DFT results

ZrTe (space group P-6m2) was studied in RPA@r²SCAN, where its formation energy equals -1.06 eV/atom.
YFe2O6 (space group P-31m) was studied in WC (remark: doubtful: it includes the strain energy of another functional's geometry), where its formation energy equals -1.95 eV/atom.
Sc4NiIn3 (space group P4/mmm) (spins ferromagnetic) was studied in DFT (LDA) (remark: doubtful: it includes the strain energy of another functional's geometry), where its formation energy equals -0.52 eV/atom.
carbon dioxide (space group P42/mnm) (started as P41212) was studied in MACE-MPA-0 (machine-learned potential) (remark: doubtful: it includes the strain energy of another functional's geometry), where its formation energy equals -1.50 eV/atom.
Within DFT-r2SCAN, K2N2Cl (space group C2/m) is found to have a formation energy of -1.00 eV/atom.
AgTi7 (space group Fm-3m) was studied in DFT-r2SCAN, where its formation energy equals 0.12 eV/atom.
InCuS2 (space group R-3m) was studied in DFT-PBEsol, where its formation energy equals -0.39 eV/atom. When InCuS2 (I-42d) is measured, the formation enthalpy is -221.7 kJ/mol.
Within DFT (LDA), Hf2TiS2Se4 (space group P3m1) (remark: doubtful: it includes the strain energy of another functional's geometry) is found to have a formation energy of -1.45 eV/atom.
CaLi (space group Pm-3m) was studied in RPA@r²SCAN, where its formation energy equals 0.01 eV/atom.
Within AM05, La2ScSn2 (space group Immm) (remark: doubtful: it includes the strain energy of another functional's geometry) is found to have a formation energy of -0.70 eV/atom.
Ni3Cu5 (space group P4mm) was studied in DFT-r2SCAN, where its formation energy equals 0.04 eV/atom.
Within PBEsol+D3(BJ), In7N2PAs4 (space group Imm2) (remark: doubtful: it includes the strain energy of another functional's geometry) is found to have a formation energy of -0.03 eV/atom.
W2Ga3 (space group P-1) was studied in RPA@r²SCAN, where its formation energy equals 0.12 eV/atom.
Within PET-MAD-S 1.6 (machine-learned potential), CaRh3Si2 (space group P6/mmm) is found to have a formation energy of -0.95 eV/atom.
Within SevenNet-l3i5 (machine-learned potential), Ti6IrPt (space group Pm-3) is found to have a formation energy of -0.64 eV/atom.
HfZrGeSe6 (space group P3m1) was studied in LAK (remark: doubtful: it includes the strain energy of another functional's geometry), where its formation energy equals -0.52 eV/atom.